DFT results

crystal  space group  case  theory  calculated band gap [eV]  measured
TeZn  P6$_{4}$22  -  WC  0.28  TeZn (F-43m): band gap 2.26 eV (bulk)
InLi$_{6}$Sn  P$\bar{6}$m2  -  HSE06 hybrid DFT  0.00  -
AlB$_{4}$N$_{5}$  R3m  at 5 gigapascals  WC  2.76  -
Ag$_{2}$MgSe$_{4}$Si  I$\bar{4}$2m  -  HISS+SOC  2.25  -
Fr4CuBr3  Cmmm  -  HSE06 hybrid DFT  2.50  -
B2 CsI  -  -  r2SCAN0  5.85  band gap 6.2 eV
ordered Mg$_{0.5}$Zn$_{0.5}$Hf$_{0.25}$Zr$_{1.75}$  I4mm  uniaxially strained by +2% along [001]  r2SCAN meta-GGA  0.00  -
Ti2W4CN5  P3m1  -  HSE06 hybrid DFT  0.00  -
NaICl2  C2/c  -  PBE0  3.51  -
2H-ScCuO2  P63/mmc  at 2.5 GPa  mBJ  2.47  ScCuO2 (phase not stated) at ambient pressure: band gap 3.5 eV
Pt$_{2}$W  Immm  at 12 gigapascals  r2SCAN meta-GGA  0.00  -
HgMg3TeSe3  R3m  -  DD-r2SCANH  2.44  -